Crystal; Symmetry; System; Functional; Remark; Result; experiment
hcp Tb; P63/mmc; -; RPBE; 4f moments left out; local spin moment on Tb 0.00 μB; ordered moment 9.5 μB (hcp, for Tb, neutron diffraction)
LuSi; Cmcm; -; optB86b-vdW; -; "lattice parameter a 4.126 angstrom; lattice parameter b 10.219 angstrom; c 3.743 angstrom"; a = 4.15, c = 3.75 Å (on the paper's own axes)
Al2Ca3O12Si3; Ia-3d, cubic; -; rVV10; -; lattice parameter a 11.960 angstrom; a = 11.855 Å (grossular garnet, single crystal, neutron and X-ray diffraction)
XA-type CoFe2Si; -; -; rev-vdW-DF2; -; "local spin moment on Fe 2.62 μB; local spin moment on Co 1.04 μB"; -
manganese bismuth telluride; R-3m, rhombohedral; -; HSE06+D3; D3 may have made this false; "lattice parameter a 4.253 angstrom; c 39.992 angstrom"; a = 4.324, c = 40.888 Å (295 K, X-ray powder diffraction)
europium bismuth tungsten oxide (EuBiW2O9); Pnma, orthorhombic; -; HSE06 hybrid DFT; -; net spin moment 0.46 Bohr magnetons per atom; -
rock-salt EuTe; Fm-3m; -; optB86b-vdW; the same as its TO mode, since it is a metal in this method; long-wavelength LO phonon frequency ωLO 120 cm-1; EuTe (phase not stated): zone-centre LO phonon 145 cm⁻¹ (1.8 K, resonant Raman scattering)
perite (BiClO2Pb); -; -; r2SCAN meta-GGA; -; "lattice parameter a 5.649 angstrom; lattice parameter b 12.501 angstrom; c 5.592 angstrom"; a = 5.627, b = 12.425, c = 5.575 Å (diffraction, on the paper's own axes)
PtHg2 intermetallic; P4/mmm, tetragonal; -; revTPSS; -; "lattice parameter a 4.727 angstrom; c 2.930 angstrom"; a = 4.68, c = 2.91 Å
Br2LaS2Sb; P21/c, monoclinic; -; HSE06, corrected for spin-orbit coupling; -; calculated energy gap 3.09 eV; -
Bi4GeTe7; P-3m1; -; OFR2; -; volume per atom 32.9 A^3/atom; -
cubic dimagnesium stannide; -; -; revPBE; -; volume per atom 27.0 A^3/atom; volume 25.80 Å³/atom (diffraction)
K2Cd(CN)4; Fd-3m; -; optB86b-vdW; -; volume per atom 23.9 A^3/atom; volume 24.06 Å³/atom (diffraction)
orthorhombic perovskite lanthanum scandium oxide; -; on the r2SCAN structure; DD-r2SCANH with spin-orbit coupling; -; calculated energy gap 6.64 eV; band gap 6.0 eV (onset of optical conductivity)
zinc monoxide; -; -; DFT (PBEsol); -; "lattice parameter a 3.231 angstrom; c 5.216 angstrom"; a = 3.249, c = 5.206 Å
α-elemental tin; Fd-3m, cubic; -; r2SCAN meta-GGA; -; K0 43 GPa; bulk modulus 42.5 GPa (semiconducting form)
ZrS3; P21/m; -; vdW-DF2; -; "lattice parameter a 5.320 angstrom; lattice parameter b 3.737 angstrom; c 9.333 angstrom; β angle 96.68 deg"; a = 5.12, b = 3.62, c = 8.98 Å (powder X-ray diffraction, on the paper's own axes)
Co2MnGe; Fm-3m; -; r2SCAN meta-GGA; -; net spin moment 1.25 Bohr magnetons per atom; saturation moment per atom 1.278 μB (saturation magnetisation)
orthorhombic gadolinium orthoaluminate; -; -; revPBE+D3; -; ΔEf -3.30 eV/atom; formation enthalpy -1785 kJ/mol (perovskite, 298 K)
fluorite CdF2; Fm-3m; -; RPBE; -; ΔEf -2.09 eV/atom; formation enthalpy -697.1 kJ/mol, or -2.408 eV/atom (298 K)
PbO; P4/nmm; -; DFT (PBE); -; "lattice parameter a 4.056 angstrom; c 5.616 angstrom"; a = 3.96, c = 5 Å (red, PH4I type (B10))
sodium aluminum germanide (NaAlGe); P4/nmm, tetragonal; -; LAK; -; volume per atom 21.2 A^3/atom; volume 21.46 Å³/atom (diffraction)
CdCl2-type nickelous iodide; -; -; revTPSS; it relaxed far from the starting structure; net spin moment 0.67 Bohr magnetons per atom; -
orthorhombic palladium diselenide; -; -; vdW-DF2; -; ΔEf -0.25 eV/atom; -
orthorhombic calcium dichloride; Pnnm, orthorhombic; -; DFT (PBEsol); -; volume per atom 27.4 A^3/atom; volume 28.09 Å³/atom (diffraction)
europium gallium selenide (EuGa2Se4); Fddd, orthorhombic; -; BLYP; in its own antiferromagnetic order; net spin moment 0.00 Bohr magnetons per atom; -
tantalum aluminum carbide (Ta4AlC3); P63/mmc, hexagonal; -; revTPSS; -; volume per atom 12.6 A^3/atom; volume 12.64 Å³/atom (293 K, diffraction)
calcite-type magnesium carbonate; -; -; B3LYP; -; volume per atom 9.5 A^3/atom; volume 9.32 Å³/atom (diffraction)
L12 Rh3Zr; -; -; revPBE; -; "c33 304 GPa; c44 137 GPa; c66 137 GPa"; -
monoclinic silver orthovanadate; -; -; MS2; -; calculated energy gap 0.83 eV; -
Ba3ClInS4; I4/mcm, tetragonal; -; r2SCANh; -; calculated energy gap 3.94 eV; -
ammonium chloride; P-43m, cubic; -; r2SCAN+D3; -; lattice parameter a 3.803 angstrom; -